Task: estimate the r²SCAN result for tetragonal La3AuN3 (P4/mmm) (ε_[100] = +1.5%, uniaxial).
Answer: density of states within about 0.2 eV of the Fermi energy 0.255 states/eV per atom, total energy per atom referenced to zero strain 1.984 meV atom⁻¹ and uniaxial stress (+ tensile, − compressive) 2.319 GPa

Task: estimate the r2SCAN+D3(BJ) result for trigonal TaSn3SSe7 (P3m1) ((0001) biaxial strain, ε∥ = +1%, ε⊥ = 0).
Answer: mean nearest-neighbor separation 2.667 angstrom, smallest first-neighbour distance of selenium 2.645 angstrom and maximum first-shell bond length around selenium 2.696 angstrom

Task: estimate the MGGAC result for tetragonal K3CrO4 (I-42m).
Answer: magnetic moment 0.12 μB/atom

Q: What does rVV10 give for triclinic C14H14B2N2O12Pt (P-1) (remark: without LO-TO splitting)?
A: The top zone-centre optical mode is 3422 1/cm.

Task: estimate the r²SCAN result for tetragonal K5AgO2Te (P4/mmm).
Answer: bulk modulus B 25 GPa

Task: estimate the PET-OMat-S (machine-learned potential) result for orthorhombic Pb3STe2 (Immm).
Answer: bulk modulus B 43 GPa

Task: estimate the HSE result for monoclinic C14H24N2NiO15P4 (C2/c) (under 0.5 GPa pressure).
Answer: magnetic moment 0.03 μB/atom

Task: estimate the r²SCAN result for triclinic Sr4Ru2CoNiSi4 (P1).
Answer: cell length a 8.094 angstrom, length of lattice vector b 8.096 angstrom, ρ 4.482 g/cm3, mean nearest-neighbor separation 2.601 angstrom, smallest first-neighbour distance of silicon 2.247 angstrom and maximum first-shell bond length around silicon 2.379 angstrom

Q: What does HSE give for orthorhombic SrCrO4 (Pnma) (in the BaCrO4 lattice)?
A: The threshold energy for strong absorption (10 per micrometer) is 4.078 eV, the optical reflectivity at a wavelength of 589 nm is 12.38 %, the optical constant n at 589 nm is 2.086, the 589 nm extinction coefficient is 0.000, the optical constant n at 193 nm is 2.082 and the 193 nm extinction coefficient is 1.084.
Experiment gives unstrained SrCrO4 (P21/c) a refractive index of 2.01.

Q: What does revTPSS give for rhombohedral AlB4N3P2 (R3m) (remark: doubtful: the gap is so narrow that the bands may be inverted)?
A: The electron effective mass is 0.40 m_0.

Task: estimate the GGA-PBEsol result for tetragonal VFe8 (I4/mmm) ((001) biaxial strain, ε∥ = +1.5%, ε⊥ = 0) (remark: doubtful).
Answer: magnetic moment 1.79 μB/atom

Q: What does MACE-MPA-0 (machine-learned potential) give for cubic HfPd3 (Pm-3m)?
A: The V/N is 16.1 A^3/atom.
When HfPd3 (P63/mmc) is measured, the volume is 15.57 Å³/atom (diffraction).

Q: What does LDA give for triclinic HfSiGe2O8 (P-1) (P-1 ordering, 50% unlike pairs) (remark: doubtful: it includes the strain energy of another functional's geometry)?
A: The E_f is -2.72 eV/atom.

Q: What does B1WC give for Hf4SnS7Se3 (P3m1) (+2.4% uniaxial strain along [11-20])?
A: The theoretical lowest direct band-gap energy E_dir is 2.088 eV.

Q: What does HISS give for YTaGe (P4/nmm) (remark: without LO-TO splitting)?
A: The top zone-centre optical mode is 219 1/cm.

Task: estimate the GGA-PBEsol result for σ-Ta2Al (P42/mnm) (ε_[100] = +1%, uniaxial).
Answer: V/N 16.8 A^3/atom

Q: What does PET-OMat-S (machine-learned potential) give for rhombohedral Ru3PtAl4 (R-3m)?
A: The bulk modulus B is 196 GPa.

Task: estimate the vdW-DF-C09 result for RuSn2 (Fm-3m).
Answer: E_f 0.00 eV/atom

Q: What does HSE give for tetragonal MgTiRh4Zn2 (P4/mmm) (P4/mmm ordering, 33% unlike pairs)?
A: The theoretical energy gap is 0.00 eV.

Q: What does PBEsol+D3 give for tetragonal GeBr4 (I-42m) (under 6 GPa pressure) (remark: doubtful)?
A: The directionally averaged hole effective mass (harmonic mean) is 0.530 m_0.

Q: What does r²SCAN give for Nb4ZrC4 (I4/m)?
A: The ρ is 7.346 g/cm3, the mean nearest-neighbor separation is 2.130 angstrom, the cell length a is 7.191 angstrom, the lattice parameter c is 4.466 angstrom and the mean distance d_avg of the 5 nearest atoms from the Nb site is 2.225 angstrom.

Task: estimate the BEEF-vdW result for WGa12 (Im-3) (remark: doubtful: this method may have relaxed the cell to another structure than the given one).
Answer: density of states within about 0.4 eV of the Fermi energy 0.243 states/eV per atom

Q: What does TPSS give for tetragonal Zr4NO (I41md)?
A: The theoretical energy gap is 0.00 eV.

Q: What does r²SCAN give for trigonal Sr3Ga3Ge2NbO14 (P321) (remark: doubtful)?
A: The directionally averaged hole effective mass (harmonic mean) is 3.277 m_0.

Q: What does HSE give for monoclinic Au2InPd7Sn2 (Cm) (under 10 GPa pressure)?
A: The density of states within about 0.4 eV of the Fermi energy is 0.290 states/eV per atom.

Q: What does r2SCAN+D3(BJ) give for triclinic C10H12Cl2AgN4O2 (P-1) (under 1.5 GPa pressure)?
A: The cell length a is 3.626 angstrom, the length of lattice vector b is 7.160 angstrom, the lattice parameter c is 11.51 angstrom, the ρ is 2.242 g/cm3, the mean nearest-neighbor separation is 1.269 angstrom and the smallest first-neighbour distance of nitrogen is 1.321 angstrom.

Task: estimate the MACE-MPA-0 (machine-learned potential) result for orthorhombic Ag13In3 (Amm2) (ε_[100] = -1%, uniaxial).
Answer: V/N 18.8 A^3/atom

Task: estimate the HSE03 result for tetragonal MnCo2Pd9 (P4/mmm).
Answer: magnetic moment 1.00 μB/atom

Q: What does GGA-PBEsol give for orthorhombic InGaPSb (P2221)?
A: The bulk modulus B is 58 GPa.

Q: What does r²SCAN give for tetragonal Sr2Ca2SbBiO (I4mm)?
A: The V/N is 28.4 A^3/atom.

Task: estimate the PBEsol+DMFT result for CoNiRu (P3m1).
Answer: highest long-lived on-site d-electron moment in the paramagnetic (PM) phase 0.598 μB, highest instantaneous on-site magnetic moment of the d electrons 1.593 μB and mass enhancement m*/m 1.763

Q: What does evGW@r2SCAN give for K3Na2Br5 (I4/mmm) (on the lattice of K3In2Br5)?
A: The theoretical lowest direct band-gap energy E_dir is 7.239 eV.